{"compound": "europium nickel bromide Eu2Ni2Br", "space_group": "P-6m2", "method": "r2SCAN", "magnetic moment [μB/atom]": 2.73}
{"compound": "PuSb (plutonium antimonide)", "space_group": "P4/mmm", "method": "r²SCAN+rVV10", "magnetic moment [μB/atom]": 2.88, "experiment": "PuSb (Fm-3m): saturation moment per atom 0.34 μB (single crystal, 5 K, SQUID magnetization)"}
{"compound": "lanthanum yttrium magnesium carbide LaY2MgC", "space_group": "P4/mmm", "method": "r2SCAN", "magnetic moment [μB/atom]": 0.00}
{"compound": "(O2)FeF6", "space_group": "P-1", "method": "r²SCAN+rVV10", "magnetic moment [μB/atom]": 0.00}
{"compound": "Ce4PuO10", "space_group": "I4/mmm", "method": "r2SCAN", "magnetic moment [μB/atom]": 0.27}
{"compound": "calcium aluminum germanide Ca3AlGe2", "space_group": "Pnma", "method": "r2SCAN", "magnetic moment [μB/atom]": 0.00}
{"compound": "monoclinic bismuth manganese trioxide", "space_group": "C2/c", "method": "PBE0", "magnetic moment [μB/atom]": 0.80, "experiment": "saturation moment per atom 0.72 μB (monoclinic distorted perovskite, ceramic, 5 K, magnetometry)"}
{"compound": "lithium thallium neptunium sulfide LiTlNpS3", "space_group": "Cmcm", "method": "r2SCAN", "magnetic moment [μB/atom]": 0.00}
{"compound": "zirconium boride Zr5B6", "space_group": "Cmmm", "method": "r2SCAN", "magnetic moment [μB/atom]": 0.00}
{"compound": "ZrCl3 (zirconium(III) chloride)", "space_group": "P63/mcm", "method": "r²SCAN+D3", "remark": "in its own antiferromagnetic order", "magnetic moment [μB/atom]": 0.00}
{"compound": "PuNCl", "space_group": "R-3m", "method": "r²SCAN+rVV10", "magnetic moment [μB/atom]": 1.33}
{"compound": "KBa2O", "space_group": "Cmme", "method": "r²SCAN+rVV10", "magnetic moment [μB/atom]": 0.04}